First-principles data

Crystal; Symmetry; Case; Theory; Remark; Result; experiment
half-Heusler IrMnSb; F-43m; under uniaxial strain of -2.4% in the [001] direction; TPSS; -; net magnetic moment 1.02 μB/atom; unstrained IrMnSb (C1_b half-Heusler, F-43m): saturation moment per atom 1.27 μB
AgAlCdSc; F-43m; -; PET-OMat-S (machine-learned potential); -; "shear modulus (Hill average) 24.10 GPa; Young's modulus (Hill average) 65.17 GPa; elastic constant C11 84.73 GPa; elastic constant C12 67.80 GPa; elastic constant C44 46.92 GPa; Poisson's ratio (Hill average) 0.352"; -
HfLi5P3; C2/c; -; GGA-PBEsol; doubtful; hole mass (harmonic mean over directions) 0.838 m_e; -
BeCu3O4; Cm; -; GGA-PBE; -; "density 5.364 g/cm³; mean distance to the nearest neighbour 1.801 Å; lattice constant a 11.50 Å; lattice constant b 2.951 Å; lattice constant c 5.387 Å; β of the conventional cell 116.7 °"; -
marcasite-type ruthenium diantimonide; Pnnm; -; r²SCAN+rVV10; -; "shear modulus (Hill average) 90.65 GPa; Young's modulus (Hill average) 221.0 GPa; Poisson's ratio (Hill average) 0.219; longitudinal speed of sound in a polycrystal 5.300 km/s; transverse speed of sound in a polycrystal 3.179 km/s"; -
Mg2O5Zn3; R3m; under uniaxial strain of -3% in the [0001] direction; PBEsol+D3; -; volume 11.6 Å³/atom; -
GaInN2; C2/m; -; HSE; -; calculated smallest direct gap 1.703 eV; In0.5Ga0.5N (alloy, wurtzite, P63mc): band gap 1.75 eV (film, 295 K, optical absorption)
Mo2Nb2S3Se5; P3m1; -; PBE+D3(BJ); -; "density 6.174 g/cm³; mean distance to the nearest neighbour 2.497 Å; lattice constant a 3.298 Å; lattice constant c 24.81 Å; mean distance from the Mo site to its 6 nearest neighbours 2.482 Å"; -
O4Sn3Zn; P-1; -; r²SCAN+D3(BJ)-ATM; -; formation energy -1.34 eV/atom; -
Li4AgCuBi2; R3m; -; PBEsol+D3(BJ); -; density of states within about 0.2 eV of the Fermi level 0.061 states/eV per atom; -
Al2GaIn3Se4Te2; -; sheet, uniaxially strained by +3% along a shortest lattice vector; GGA-PBEsol; -; mean electron effective mass 0.21 m_e; -
GeO8Sn3; Immm; -; PBE+D3(BJ); -; calculated smallest direct gap 0.635 eV; -
Ca3InMnO6; C2/c; -; PBE+U; -; largest spin moment on one atom 3.800 μB; -
Cu2InO4Sc; C2/m; under uniaxial strain of -0.75% in the [001] direction; GLLB-SC; doubtful; hole mass (harmonic mean over directions) 3.329 m_e; -
CaHfO6PbTi; P-42c; -; revPBE; doubtful: it includes the strain energy of another functional's geometry; formation energy -2.60 eV/atom; -
3C-silicon carbide; F-43m; (111) plane strained biaxially by +1%; Tersoff (force field); -; "energy relative to the unstrained cell 3.756 meV/atom; mean in-plane stress, positive in tension 5.704 GPa"; -
Fe2PSb3Zr3; P63/mcm; -; GGA-PBE; -; volume 19.3 Å³/atom; -
MoO6W; P4mm; (001) plane strained biaxially by +0.75%; r²SCAN; -; mean in-plane stress, positive in tension 3.304 GPa; -
Co2NiPtSi4; Pm; -; GGA-PBEsol; without LO-TO splitting; highest zone-center phonon frequency 459 cm-1; -
N6NbTa2V3; P-6; -; r²SCAN; -; "lattice constant a 5.068 Å; lattice constant c 5.661 Å; density 9.120 g/cm³; mean distance to the nearest neighbour 1.981 Å; shortest distance from Ta to its first shell of neighbours 2.126 Å; longest distance from Ta to its first shell of neighbours 2.136 Å"; -
InN3ScY; I4mm; -; GGA-PBE; -; hole mass (harmonic mean over directions) 0.380 m_e; -
O6Sc2SrTi; R32; -; DFT-LDA; -; volume 12.0 Å³/atom; -
Ni2AsSb; P-6m2; at 8 GPa; MACE-MPA-0 (machine-learned potential); without LO-TO splitting; highest zone-center phonon frequency 306 cm-1; -
AlGaN2; Pmn21; -; HSE06@PBE; -; calculated band gap 4.35 eV; -
O5SbTa; P1; ordered, space group P1, 67% unlike pairs; WC; doubtful: it includes the strain energy of another functional's geometry; energy relative to the Pm order -21.85 meV/atom; -
N2TaV; Pmm2; -; r²SCAN; -; volume 9.8 Å³/atom; -
IrPdSi2; Pmm2; -; GGA-PBE; -; volume 14.1 Å³/atom; -
Fe2Ni; Fd-3m; -; GGA-PBEsol; -; "density of states within about 0.2 eV of the Fermi level 0.869 states/eV per atom; spin polarisation near the Fermi level -26.54 %; largest spin moment on one atom 1.976 μB"; -
Mg2GeSiN4; Pc; -; GGA-PBE; -; mean electron effective mass 0.30 m_e; -
CoNiPtSi6; I4mm; -; DFT-LDA; -; density of states within about 0.2 eV of the Fermi level 0.169 states/eV per atom; -
C2PbSi; P3m1; -; DFT-LDA; without LO-TO splitting; highest zone-center phonon frequency 806 cm-1; -
fluorite CdF2; Fm-3m; -4.5% uniaxial strain along [110], other dimensions held; PET-OMat-S (machine-learned potential); -; "energy relative to the unstrained cell 11.98 meV/atom; uniaxial stress, positive in tension -6.630 GPa"; -